Computed values

compound, space group, case, method, remark, result, experimental value
(1 1 0) AlCe2Ru2 surface, Cmce, 10.1-Å-thick slab, HSE06, "doubtful: the cells may differ in a second way, such as a distortion that only some of them made, so their differences needn't come from the stated change", density of states N(E) averaged over approximately EF ± 0.2 eV 0.632 states/eV per atom, -
(1 0 0) Al3V5 surface, I4/mmm, 5.5-Å-thick slab, HISS, -, work function 4.31 eV, -
(1 0 0) CaPPt3 surface, I4mm, 6.0-Å-thick slab, HSEsol+SOC, doubtful: it includes the strain energy of another functional's geometry, γ_surf 1.40 J/m², -
16H polytype of CdI2, P63mc, "sheet, 3L", rVV10, -, calculated bandgap 2.10 eV, "CdI2 (P-3m1): band gap 3.48 eV (an indirect gap, at 77 K, by optical absorption, on a single crystal)"
La2GaAl2Ge, P-6m2, -, r2SCAN, -, heat of formation -0.75 eV per atom, -
FePd5, Cmmm, -, SOGGA, -, net spin moment 0.81 μB per atom, -
double perovskite Ba2O6SbSc, -, "Bi_Sb defect, 1 of 4 replaced", MACE-MPA-0 (machine-learned potential), -, substitutional energy 2.70 eV, -
Cs2H4Pd, P42/mnm, "V_H[0] defect (site 2 of 2), periodic cell with 28 atoms", r2SCAN, -, cell spin magnetic moment 1 Bohr magnetons; maximum site-projected spin moment 0.320 Bohr magnetons, -
Co10CuNi, Cm, -, WC, -, density of states N(E) averaged over approximately EF ± 0.4 eV 1.002 states/eV per atom; spin polarisation of the electronic states near the Fermi level -53.32 %; maximum site-projected spin moment 1.653 Bohr magnetons, -
BaNiO2, Cmcm, "Ir_Ni defect, x_Ir = 12.5%", r2SCAN, -, cell spin magnetic moment 1 Bohr magnetons; maximum site-projected spin moment 0.355 Bohr magnetons, -
Al2AsSb, Pmc21, -, r2SCAN+D3(BJ), -, direction-averaged hole mass mh (harmonic mean) 0.284 m_e, -
Ba2SiSe4, P21/m, "Rb substituting for Ba (11-fold site), 12.5% Rb", PBEsol, -, calculated width of the largest electronic gap close to EF 1.835 eV; calculated E_gap (HOMO-LUMO) 0.000 eV, -
B-O5V2, C2/c, "Pt_V defect, x_Pt = 12.5%", r2SCAN, -, calculated width of the largest electronic gap close to EF 1.156 eV; calculated E_gap (HOMO-LUMO) 0.156 eV, "undoped O5V2 (Pmmn): optical gap 2.31 eV (powder, diffuse reflectance)"
K2ZrF6, C2/c, "(010) surface, 11.4 Å film", HISS, -, ionization energy 9.53 eV, -
RuV11, C2/m, "Ta_V defect (site 3 of 5), 1 of 22 replaced", r2SCAN, doubtful: it includes the strain energy of another functional's geometry, substitutional energy 0.33 eV, -
(1 0 0) Cu4Ni4Pt surface, I4/mmm, 15.2-Å-thick slab, MACE-MPA-0 (machine-learned potential), -, γ_surf 1.98 J/m², -
(1 1 0) C54 Ge2Ti surface, Fddd, 8.6-Å-thick slab, r2SCAN, -, density of states N(E) averaged over approximately EF ± 0.2 eV 0.491 states/eV per atom, -
BrClCs4N6, Cmmm, -, M06-SX, -, calculated bandgap 5.32 eV, -
NbRh2Ru4Ta, Pmm2, -, r2SCAN+SOC, -, density of states N(E) averaged over approximately EF ± 0.4 eV 0.909 states/eV per atom, -
(1 0 0) CdHg2Te3 surface, I-4m2, 9.2-Å-thick slab, r2SCAN, -, ionization energy 5.26 eV, -
Lu2O5Ti, C2/c, "V_Ti[0] defect, periodic cell with 32 atoms", r2SCAN, -, average nearest-neighbor outward relaxation at the defect site 0.171 Å; largest displacement of a host atom 0.675 Å, -
Rh4Ni2In2BC, I4/mmm, -, LDA, doubtful: it includes the strain energy of another functional's geometry, heat of formation -0.25 eV per atom, -
Ge3I2S2, C2/m, "sheet, 2L", r2SCAN, -, electron effective mass m* 0.15 m_e, -
C5GeSi5Sn, P3, -, r2SCAN+D3(BJ)-ATM, -, calculated width of the largest electronic gap close to EF 2.131 eV; calculated E_gap (HOMO-LUMO) 2.131 eV, -